First-principles data

bare Cu(111), dichlorobis(cyclopentadienyl)hafnium adsorbed on a full inhibitor layer of acetylacetone (enol) (bound by Hacac → C5H7O2* + ½ H2; 2.7 per nm²), less one molecule per cell,, 1.48 nm² cell by r2SCAN+rVV10 (remark: not checked against measurements; the inhibitors move aside, over an unknown barrier) → adsorption energy for molecular (undissociated) adsorption, negative if favorable -1.03 eV
zinc-blende SiGe (F-43m), Sb on Si's site next to a vacancy of Ge, an ordered alloy, net spin 1 μB at charge 0 and 0 μB at charge -1 by DFT (r2SCAN) (remark: the same atoms are lower as another defect; may be a broken-symmetry spin state; it has rearranged away from the named sites) → configuration coordinate displacement ΔQ for the 0/-1 transition 8.82 amu^½ Å, largest atom displacement on changing charge state, 0/-1 0.63 Å
Hf<sub>0.5</sub>Zr<sub>0.5</sub>O<sub>2</sub>:Ce (6.25 cat%) in the monoclinic P21/c phase, lattice-matched to the polar phase's (001) plane under +1% biaxial strain, own minimum-energy orientation, cation disorder from a single Hf<sub>15</sub>Zr<sub>15</sub>Ce<sub>2</sub>O<sub>64</sub> SQS by r2SCAN+rVV10 → mean Bader net atomic charge on cerium 2.41 e, mean Bader net atomic charge on hafnium 2.72 e, mean Bader net atomic charge on zirconium 2.68 e, mean Bader net atomic charge on oxygen -1.34 e
Si-N bond breaking in silicon nitride (modeled by the cluster Si(NH<sub>2</sub>)<sub>3</sub>-NHSiH<sub>3</sub>) by H2O with assistance from F⁻ in aqueous solution, microsolvated by 3 extra waters, 1 mol/L etchant, associative route by ωB97M-V/SMD//B3LYP-D4 (remark: this method missed its lab check) → electronic energy ΔE of the third reaction intermediate (adduct) measured from the separated reactants -33.4 kJ mol⁻¹, E<sub>el</sub>(TS4, Si–N cleavage) − E<sub>el</sub>(separated reactants) -20.9 kJ mol⁻¹, ΔE<sub>elec</sub> of the product complex vs. separated reactants -71.6 kJ mol⁻¹
a-TiO<sub>2</sub> (4.1 OH/nm²), acetic acid adsorbed, A = 1.46 nm² per cell by transition-state theory on ωB97M-V//r2SCAN+rVV10 (remark: not checked against measurements; one patch of a glass that a learned potential made) → Arrhenius activation energy E<sub>a</sub>,des for desorption of the intact molecule, T = 250 °C 1.18 eV, log10 of the rate constant for non-dissociative desorption in s⁻¹ at 150 °C 4.0, log10 of the rate constant for non-dissociative desorption in s⁻¹ at 250 °C 6.7, log10 of the rate constant for non-dissociative desorption in s⁻¹ at 350 °C 8.5, log10 of the rate constant for non-dissociative desorption in s⁻¹ at 450 °C 9.8
interstitial Cu in amorphous MgSiO<sub>3</sub>, q = +1, mean over supercells by DFT (r2SCAN) (remark: a learned potential made the glass) → Q<sub>Bader</sub>(Cu) at the initial minimum of the migration path 0.67 e, net spin moment at the start of migration 0 Bohr magnetons, shortest interatomic distance to Cu in the initial state of migration 1.85 Å, network deformation energy of the glass in the initial configuration of the diffusion hop 0.71 eV
decomposition of adsorbed CH<sub>3</sub>OH to adsorbed CH<sub>2</sub>OH and adsorbed H on the silicon-terminated (10-11) face of hexagonal MoSi<sub>2</sub> by harmonic transition-state theory on rev-vdW-DF2 (remark: this method missed its lab check on barriers) → log10(k<sub>f</sub>/s⁻¹) at 200 °C -1.4, log10(k<sub>f</sub>/s⁻¹) at 300 °C 0.9, log10(k<sub>f</sub>/s⁻¹) at 400 °C 2.5, log10 of the probability of reaction per surface impingement from the gas at 300 °C -10.5
CH<sub>2</sub>CHC(O)CHCHCHC* dissociation to CH<sub>2</sub>CHC(O)CHCCHC* + H* at the (111) surface of rhodium by r2SCAN+rVV10//rev-vdW-DF2 (remark: the same calculation in rev-vdW-DF2 missed its lab check; the slab's lower magnetic state isn't used) → activation energy from the adsorbed reactant 0.58 eV
wurtzite AlN co-doped with Li (8.33% of cation sites) and V (8.33% of cation sites), stress-free, Al<sub>40</sub>Li<sub>4</sub>V<sub>4</sub>N<sub>48</sub> SQS supercell, one configuration, monodomain by hybrid DFT (HSE06) (remark: not checked against measurements; only r2SCAN+rVV10 found the lowest electronic state) → piezoelectric constant e<sub>33</sub> 1.42 C m⁻², piezoelectric constant e<sub>31</sub> -0.59 C m⁻², piezoelectric constant e<sub>15</sub> -0.18 C m⁻², effective e<sub>31</sub> of a clamped film -1.18 C m⁻²
amorphous In-Ga-Zn-O (In:Ga:Zn = 2:1:2), O atom (bonded to 1 In and 2 Zn; to 1 In, 1 Ga and 2 Zn without the defect; 3.90 Å from the defect) at an O vacancy (charge +2; the missing O was bonded to 2 In and 1 Zn; nearest metals In at 2.1 Å, In at 2.4 Å, Zn at 2.7 Å, Ga at 3.1 Å and Zn at 3.4 Å) by DFT (r2SCAN) (remark: not checked against measurements; a learned potential made the glass; without the cell's charged background, about 0.2 eV higher per unit of positive charge; with the core hole its sign may differ) → O 1s XPS binding energy shift (initial-state approximation) referenced to the mean of all O sites in the defect-free film -0.43 eV, O 1s binding energy shift without final-state effects, relative to the same atom in the absence of the defect -0.49 eV
gas-phase reaction AsH2(OiPr) → AsH2 + OiPr by ωB97M(2)//PBE0-D3(BJ) (remark: not checked against measurements) → BDE at 298 K 288.6 kJ mol⁻¹
[Fe(C<sub>4</sub>H<sub>4</sub>O<sub>6</sub>)(H<sub>2</sub>O)<sub>4</sub>]⁺(aq), octahedral, sextet, ligand bound by 1 alcohol O and 1 carboxyl O, protonated at alcohol O and carboxyl O; ligand, in any protonation state: L-tartrate by B3LYP-D4/C-PCM with no outer waters → bond length from Fe to the ligand's alcohol O 1.853 Å, iron–carboxyl oxygen bond length 1.987 Å, shortest Fe–OH2 bond length 2.097 Å, d<sub>max</sub>(Fe–OH2) 2.140 Å
amorphous gallium-zinc oxide (5:1 Ga:Zn), O atom (neighbours Ga at 1.89 Å (which has 5 O), Ga at 1.91 Å (3 O), Ga at 2.03 Å (5 O), Zn at 2.38 Å (5 O); 2.5 Å from the defect) at an O vacancy holding two H (charge +1; as H2; the missing O was bonded to 3 Ga; nearest metals Ga at 1.7 Å, Ga at 2.6 Å, Ga at 2.8 Å, Ga at 2.9 Å and Ga at 3.4 Å) by DFT (r2SCAN) (remark: not checked against measurements; a learned potential made the glass; this form is never the stable one in HSE06) → ¹⁷O isotropic hyperfine coupling constant -66.1 MHz, principal ¹⁷O hyperfine coupling constant of smallest magnitude -55.7 MHz, ¹⁷O HFC tensor principal value of intermediate magnitude -56.3 MHz, principal ¹⁷O hyperfine coupling constant of largest magnitude -86.3 MHz
L12 Al<sub>3</sub>Lu by DFT (PBEsol) → unit cell dimension a 4.144 Å; vs lab value: a = 4.19 Å
amorphous carbon-doped silicon oxide (SiCOH) with a methyl/Si molar ratio of one third (represented by Si<sub>30</sub>C<sub>10</sub>O<sub>55</sub>H<sub>30</sub>), one H2O molecule, lowest-energy solute site in one amorphous cell, centred 2.68 Å from the nearest atom of the solute-free host, minimum solute–host separation r(H–O) = 2.14 Å by PBE0-D3(BJ) on r2SCAN+rVV10 geometries (remark: not checked against measurements; the glass is a bond-switching model) → gas insertion energy E<sub>ins</sub> (w.r.t. the free gas, negative for binding) -0.45 eV
gas-phase dissociation HfCl3(NHMe) → HfCl2(NHMe) + Cl by CCSD(T)//ωB97X-D3(BJ) (remark: not checked against measurements) → 0 K bond dissociation energy 5.27 eV
a-Si<sub>3</sub>N<sub>4</sub> surface at coverages of 4.3 nm⁻² for F and 4.3 nm⁻² for NH, reaction SiMe3(NMe2) → SiMe3* + NMe2* (opening one of the surface's Si-N bonds; SiMe3(NMe2) = (dimethylamino)trimethylsilane), 1.16 nm² supercell, gas pressure 10 Pa by transition-state theory on HSE06-D3(BJ)//r2SCAN+rVV10 (remark: r2SCAN+rVV10 missed its lab check on sticking probabilities; its edge-sharing tetrahedra may be unusually reactive; one patch of a glass that a learned potential made; the saddle covers only part of the step; the slab has a lower form; with estimated vibrations) → Arrhenius activation energy of the surface reaction starting from the adsorbed state at 250 °C 1.03 eV, log10[k(250 °C)/s⁻¹] for the adsorbed precursor state reacting 0.7, log10 of the reverse rate constant in s⁻¹ at 250 °C 3.2, log10 of the one-way (forward) rate per site in s⁻¹ at 250 °C, with no reverse reaction -6.0
amorphous In-Ga-Zn-O (In:Ga:Zn = 3:1:1), Zn atom (bonded to 5 O at 2.01 to 2.10 Å), defect-free, melt-quenched sample 4 by LAK on r2SCAN geometries (remark: such values missed their lab check; a learned potential made the glass) → ⁶⁷Zn C_Q 8.9 MHz
free-standing (010) slab of polar orthorhombic (Pca21) ZrO<sub>2</sub> with 6 cation layers, polar axis along c, 1 NH<sub>3</sub> adsorbed on each surface per 27 Å² cell by r2SCAN+rVV10 (remark: not checked against measurements; sensitive to the arrangement of H; the k-mesh can miss a band edge) → ionization energy averaged over both surfaces 5.50 eV, E<sub>ea</sub> averaged over the two sides 1.26 eV, computed energy gap (counting any surface states) 4.24 eV
a free-standing (111) film of 5 cation layers cut from polar orthorhombic (Pca21) Hf0.5Zr0.5O2, polar axis c, Hf and Zr in alternate planes, with 1 H2O taken up on each face and 1 × (H⁺ taken off on the positive face and H⁺ added on the negative face) per 45 Å² cell by r2SCAN on r2SCAN+rVV10 geometries (remark: not checked against measurements) → surface energy γ (mean of both faces, relative to the crystal and free H2O at 0 K) 0.78 J m⁻², total energy referenced to the bulk monoclinic (P21/c) crystal and isolated H<sub>2</sub>O molecules at T = 0 K 274.7 meV per cation, energy of the uncleaved crystal above the bulk monoclinic phase (space group P21/c) 54.6 meV per cation, total adsorption energy E<sub>ads</sub> of H<sub>2</sub>O per cell, referenced to the clean film (negative = exothermic) -3.608 eV
Os<sub>2</sub>Al<sub>3</sub> (I4/mmm), osmium antisite on the aluminum site, 4-fold Wyckoff position with 4mm site symmetry by RPBE + dilute-defect thermodynamics with r2SCAN vibrations (remark: not checked against measurements; uses lower magnetic states in which it wasn't relaxed) → log₁₀ of the thermal-equilibrium defect concentration per lattice site at 400 °C at exact stoichiometry -14.1, log10 of the equilibrium defect concentration per lattice site at 400 °C with 0.2 at.% excess Al -21.9, log10 of the equilibrium defect concentration per lattice site at 400 °C with 0.2 at.% excess Os -6.3
rutile cell of 16 TiO<sub>2</sub> formula units with 2 Ti replaced with Al and 1 O atom removed, film orientation: (101), in-plane lattice: clamped to RuO<sub>2</sub>, space group: P1, configuration: lowest in energy found, axes: ideal rutile cell by DFT (PBEsol) (remark: not checked against measurements; the rutile cell can't hold a distortion that may lower it; for one orientation of the dopants; the cell is polar, so this may be a frozen ferroelectric's response; undoped rutile TiO2 comes out much too soft; includes local shifts around the defects) → polarization estimated from nominal ionic charges 8.1 μC/cm2
Mo(110)-(2×1) with 0.5 ML of O in threefold hollow sites, surface O atom (bonded to 3 Mo, and to Mo of the adsorbate; level with the adsorbate-free surface's top heavy atom; one of 2 alike) beside reacted MoOCl4 (split into Cl3MoO (on Mo and O) and Cl (on Mo)), adsorption density 0.89 nm⁻² by r2SCAN+rVV10 (remark: other products may be lower) → smallest bond length d(O–Mo) 2.03 Å, d<sub>max</sub>(O–Mo) 2.15 Å, O–Mo bond length to the adsorbate 2.35 Å
gas-phase reaction MoOF → MoF + O by a collision-limit estimate on PBE0-D3(BJ) with Lindemann falloff (remark: not checked against measurements) → log k upper limit (base 10, k in s⁻¹) at 300 °C and 100 Pa N<sub>2</sub> -44.9
α-quartz SiO2(0001) with 9.7 F per nm², etch step (*O)SiF3 + FNO(g) → *ONO + SiF4(g) (FNO breaking the last Si-O back bond; once the site has reacted with 1 HF), 1.44 nm² cell by HSE06-D3(BJ)//r2SCAN+rVV10 (remark: not checked against measurements) → adsorption energy of the pre-reaction complex (negative if exothermic) -0.15 eV, E(separated products) − E(separated reactants) -0.07 eV, ΔE<sub>rxn</sub> from isolated reactants to adsorbed products (before desorption) -0.26 eV, energy required to desorb the volatile reaction product 0.18 eV
bare Ru(0001), reaction CoCp(CO)2 → Co(C5H5)(CO)* + CO* (CoCp(CO)2 = dicarbonyl(cyclopentadienyl)cobalt) at a full inhibitor layer of bis(dimethylamino)dimethylsilane (bound by SiMe2(NMe2)2 → SiC6H17N2* + ½ H2; 1.9 per nm²), less one molecule per cell,, 1.57 nm² cell by r2SCAN+rVV10 (remark: not checked against measurements) → ΔE, separated reactants → adsorbed products -3.86 eV
hexagonal boron nitride, oxygen-on-nitrogen substitution, at the measured lattice, charge 0, spin 1/2, about Cs symmetry, nucleus: N with 3 B at 1.44 Å, 3.16 Å from the atom with the most spin by PBEsol on HSE06 geometries → isotropic hyperfine parameter A<sub>iso</sub> of ¹⁴N 10.4 MHz, ¹⁴N anisotropic hyperfine constant b (A∥ = a + 2b) 1.26 MHz, e²Qq/h (¹⁴N) 0.09 MHz, Voronoi atomic spin population ρ 0.038 electrons
N_O in an amorphous-Al<sub>2</sub>O<sub>3</sub> stack between W(110) electrodes carrying 6.2×10¹⁴ additional O per cm², distance to the outermost electrode plane 8.8 Å, interface 1, in am-Al<sub>2</sub>O<sub>3</sub>, coordination 3 Al, sheet density 8.8×10¹³ cm⁻² by hybrid DFT (HSE06) (remark: one site in one model; includes another atom's leaving its site) → charge state at the electrode Fermi level -1 e, shortest bond length of the N atom, to Al 1.84 Å
GaN:Mg (P63mc, [Mg] = 2.7×10²¹ cm⁻³, 6.25% of Ga sites), regularly spaced neutral dopants, constrained to the pristine r2SCAN cell, no SO coupling by HSE06 on r2SCAN geometries (remark: this method missed its lab check) → rigid-band c-axis hole optical mass of the dopant-free host at the same carrier concentration 1.32 m0, Drude optical mass transverse to c for the rigid valence bands of the undoped host with the same number of holes 1.37 m0
Al<sub>0.75</sub>Sc<sub>0.25</sub>N (wurtzite), Gd content 16.7% of cation sites, stress-free, single Al<sub>28</sub>Sc<sub>12</sub>Gd<sub>8</sub>N<sub>48</sub> special quasirandom structure, lowest-barrier path found without constraints for polarization reversal in 48 formula units by DFT-LDA (remark: not checked against measurements) → switching barrier E<sub>b</sub> 47.5 meV per formula unit
amorphous In-Ga-Zn-O (In:Ga:Zn = 1:3:2), O atom (bonded to 1 In and 2 Ga; 3.66 Å from the defect) at interstitial H (charge +1; as a hydroxyl; nearest metals Zn at 2.4 Å, Zn at 2.5 Å, Ga at 2.6 Å, Zn at 2.7 Å and In at 2.7 Å) by LAK on r2SCAN geometries (remark: such values missed their lab check; a learned potential made the glass) → C_Q(¹⁷O) 4.28 MHz
anatase cell of 8 TiO<sub>2</sub> units with 1 Sr and 2 Ta occupying Ti positions, space group P1, fully optimized lattice, most stable atomic arrangement found, axes referred to ideal anatase with a ≤ b by DFT (PBEsol) (remark: not checked against measurements; includes local shifts around the defects) → average polar displacement of Ti along a 0.007 Å, mean Ti polar displacement along the b axis 0.015 Å, avg. Ti polar shift ∥ c 0.084 Å